Calculations on ordered HfSi$_{1.5}$Ge$_{2.5}$ (space group I-4m2) with PET-MAD-S 1.6 (machine-learned potential) yield a formation energy per atom of 0.31 eV atom⁻¹. With PBEsol, we obtain for ordered In$_{0.5}$Al$_{0.5}$As$_{0.5}$P$_{0.5}$ (space group Pmm2) a formation energy per atom of -0.34 eV atom⁻¹. Calculations on ordered Zr$_{0.5}$Ti$_{0.5}$Si (space group Pmn2$_{1}$) with PET-MAD-S 1.6 (machine-learned potential) yield a formation energy per atom of -0.88 eV atom⁻¹. With PBE, we obtain for Nb$_{3}$TaC$_{3}$ (space group R3m) a formation energy per atom of -0.60 eV atom⁻¹. Calculations on ordered PbS$_{0.4}$Se$_{0.6}$ (space group R-3m) with PET-OMat-S (machine-learned potential) yield a formation energy per atom of -0.56 eV atom⁻¹. With PBE+D3, we obtain for ordered InGa$_{0.5}$Al$_{0.5}$O$_{3}$ (space group R3) a formation energy per atom of -2.02 eV atom⁻¹. With PBE, we obtain for a sheet of MoHfS$_{4}$ a formation energy per atom of -1.01 eV atom⁻¹. Calculations on ordered Hf$_{0.5}$Zr$_{0.5}$SSe (space group P1) (P1 order with 50% unlike pairs) with PBE (remark: doubtful: it includes the strain energy of another functional's geometry) yield a formation energy per atom of -1.14 eV atom⁻¹. Calculations on ordered Ba$_{0.5}$Sr$_{0.5}$TiO$_{3}$ (space group Fm-3m) with PBE (remark: doubtful: it includes the strain energy of another functional's geometry) yield a formation energy per atom of -3.10 eV atom⁻¹. Calculations on ordered Sc$_{0.5}$Al$_{0.5}$N (space group Cm) with r²SCAN+D3(BJ) yield a formation energy per atom of -1.78 eV atom⁻¹. Calculations on MoK$_{3}$Cl$_{6}$ (space group Fm-3m) with PBEsol yield a formation energy per atom of -1.54 eV atom⁻¹. Calculations on FeCo2S4 (space group C2/m) with PET-OMat-S (machine-learned potential) yield a formation energy per atom of -0.41 eV atom⁻¹. Calculations on RuHfSi (space group P-62m) with revTPSS (remark: doubtful: it includes the strain energy of another functional's geometry) yield a formation energy per atom of -1.00 eV atom⁻¹. Calculations on AlBNAs (space group P-6m2) with r²SCAN+D3(BJ) yield a formation energy per atom of -0.31 eV atom⁻¹. With rSCAN, we obtain for CdZn$_{4}$MgTe$_{6}$ (space group C2) (remark: doubtful: it includes the strain energy of another functional's geometry) a formation energy per atom of -0.63 eV atom⁻¹. With BLYP, we obtain for ordered Hf$_{0.5}$Zr$_{0.5}$O$_{2}$ (space group P-4m2) a formation energy per atom of -3.65 eV atom⁻¹. With r2SCAN, we obtain for Cu$_{4}$Ni (space group R-3m) a formation energy per atom of 0.01 eV atom⁻¹. Experimentally, PtSi (Pnma) has a formation enthalpy of -120 kJ/mol (298.15 K). With PBE, we obtain for PtSi (space group Pm-3m) a formation energy per atom of -0.21 eV atom⁻¹. Calculations on AlGaBN$_{3}$ (space group Cmcm) with rev-vdW-DF2 yield a formation energy per atom of -0.71 eV atom⁻¹. With PET-OMat-S (machine-learned potential), we obtain for TaHfC$_{2}$ (space group R-3m) a formation energy per atom of -0.87 eV atom⁻¹. Calculations on SnBi$_{2}$CrO$_{6}$ (space group R3) with PBE (remark: doubtful: it includes the strain energy of another functional's geometry) yield a formation energy per atom of -1.40 eV atom⁻¹. With PBE, we obtain for VTi$_{2}$Hf$_{2}$Si$_{3}$ (space group Pm) a formation energy per atom of -0.50 eV atom⁻¹. With PBE, we obtain for GeZr$_{2}$TiO$_{8}$ (space group C222) (remark: doubtful: it includes the strain energy of another functional's geometry) a formation energy per atom of -2.83 eV atom⁻¹. Calculations on Sn$_{2}$NiCuAg$_{4}$ (space group Pmm2) with PBE yield a formation energy per atom of 0.05 eV atom⁻¹.